DFT results

Within r2SCAN, Li4Fe5MoO10 in P1 is found to have a volume of 9.2 Å³ per atom. As measured, KCrF3 (I4/mcm) has a volume of 14.69 Å³/atom (diffraction). Within r2SCAN, tetragonal KCrF₃ is found to have a volume of 14.6 Å³ per atom. Within HSEsol, BaTe3 in P-421m is found to have a volume of 33.9 Å³ per atom. Within r2SCAN, SrPd2O4 in I41/a is found to have a volume of 13.3 Å³ per atom. YThB₄ in P6/mmm, no. 191 was studied in r2SCAN, where its volume equals 12.8 Å³ per atom. Ag₅Hg₂Cl₉ in P1̄, no. 2 was studied in r2SCAN, where its volume equals 24.1 Å³ per atom. Within r2SCAN+U, NaFePO₅ in P1, no. 1 is found to have a volume of 12.3 Å³ per atom. Within r2SCAN, BaSrZnF6 in I4mm is found to have a volume of 14.4 Å³ per atom.